Simulation summary

DFT-r2SCAN predicts that monoclinic TmYO2(O2) [Cm] has a bulk modulus of 164 GPa.

DFT-r2SCAN gives Cu3Au-type ScPt3 a modulus of rigidity of 98 GPa and a modulus of elasticity of 255 GPa.

r²SCAN+D4 predicts that rhombohedral YInSe3 [R3m] has a bulk modulus of 33 GPa.

DFT-r2SCAN gives interstitial He in PbZr2O2 [I4/mmm] a change in total magnetization of the cell upon insertion of one He atom of 0.00 μ_B.

DFT-r2SCAN gives ErZn12 [I4/mmm] a V/N of 15.0 Å³ per atom. Experimentally, ErZn12 (I4/mmm) has a volume of 15.65 Å³/atom (diffraction).

DFT-r2SCAN predicts that cubic Nd3BiO6 [Ia-3] has a density of 7.11 g/cm^3.

r²SCAN+U gives triclinic NaPr2MnTi2O9 [P1] a V/N of 11.7 Å³ per atom.

r²SCAN+rVV10 gives hexagonal Cd(SH)Cl [P63mc] a bulk modulus of 27 GPa.

DFT-HSE06 gives monoclinic TbSb3S6 [P21/m] (remark: 4f levels left out) a calculated lowest direct bandgap of 1.53 eV.

r²SCAN+rVV10 gives rock-salt zinc oxide a magnetic moment of 0.00 Bohr magnetons per atom. As measured, ZnO (P63mc) has a saturation moment per atom of 0.0045 μB (298 K, defect-induced, 480 nm sputtered oxygen-tuned film; thicker films diamagnetic, SQUID magnetometry).

DFT-HSE06 predicts that Hg2SiS4 [I-4] has a calculated E_gap of 2.24 eV.

r²SCAN+U gives trigonal CsFeMo2O8 [P-3m1] a calculated lowest direct bandgap of 2.93 eV.

DFT-PBEsol gives rhombohedral BiInTe2 [R3m] a V/N of 33.1 Å³ per atom.

DFT-r2SCAN predicts that the (100) face of tetragonal double perovskite strontium zinc tungstate has an ionization energy of 6.03 eV.

HSE06+D3 gives tetragonal Al2SnTe [I-42d] a V/N of 29.0 Å³ per atom.

HSE06 with spin-orbit coupling where it matters, averaged at 300 K, over all directions predicts that Cd2Sn2As3P [C2] has an average hole effective mass (HSE06) of 0.35 m_0.

DFT-r2SCAN gives the (20-1) face of monoclinic Ti8CN3 [C2/m] (remark: on (20−1), next to Ti) a r2SCAN activation energy for dissociation of adsorbed NH3 of 0.22 eV, an E_ads(dissociated NH3, adjacent fragments, r2SCAN) of -2.65 eV and an energy of the NH3 dissociation transition state with the r2SCAN functional of -0.709 eV.

r²SCAN+rVV10 gives trigonal Sb4SiSe4 [P-3m1] a ΔH_f of -0.11 eV per atom.

r²SCAN+rVV10 gives cubic Sr6ZrO8 [Fm-3m] a bulk modulus of 96 GPa.

r²SCAN+U predicts that triclinic LiV4O10 [P-1] has a density of 3.30 g/cm^3 and an E_hull (compound itself excluded from the hull) of 28 meV/atom.

DFT-r2SCAN gives monoclinic RbAgZrS3 [P21/m] a modulus of rigidity of 19 GPa and a modulus of elasticity of 49 GPa.

DFT-HSE06 gives Ca2Mg(CO3)3 [P31c] a calculated E_gap of 6.69 eV.

r²SCAN+rVV10 predicts that Sc3InS6 [Fdd2] has a magnetic moment of 0.00 Bohr magnetons per atom.

r²SCAN+rVV10 predicts that orthorhombic BaCe2O4 [Pnma] has a ΔH_f of -3.47 eV per atom.

r²SCAN+rVV10 predicts that rhombohedral LiSr2Rh [R3m] has a modulus of rigidity of 11 GPa and a modulus of elasticity of 28 GPa.

DFT-r2SCAN predicts that tetragonal GdAg2 [I4/mmm] has a modulus of rigidity of 28 GPa and a modulus of elasticity of 76 GPa.

DFT-r2SCAN predicts that tetragonal La2BiTe [I41/amd] has an elongation of the crystal's equilibrium form of 1, a flatness of the equilibrium crystal shape of 1.01, a Wulff-shape surface energy Σγ_hkl A_hkl/ΣA_hkl of 0.48 J/m², a formation energy of a 5-nanometer particle of -1.440 eV per atom and a sphericity of the equilibrium crystal shape of 0.81.

DFT-r2SCAN gives the (112) face of tetragonal ThFeIr2 [P4/mmm] a γ_surf of 1.06 J/m².

DFT-r2SCAN gives the (0001) face of hexagonal Sr3FeN3 [P63/m] (remark: on (0001), N next to Sr, H to N) an E_ads(dissociated NH3, adjacent fragments, r2SCAN) of -1.88 eV.

DFT-HSE06 gives monoclinic Bi24MoSb7Te48 [Cm] a calculated E_gap of 0.94 eV.

DFT-r2SCAN gives the (10-12) face of trigonal Fe2Co3Si [P-3m1] a work function Φ of 4.86 eV.

py-sc-fermi, on r²SCAN's energies with HSE06's band edges predicts that alpha-zinc orthovanadate has a depth of the electron chemical potential below the bottom of the conduction band at 300 K of 1.34 eV and a log10 of the dissolved donor concentration in cm⁻³ of 18.7.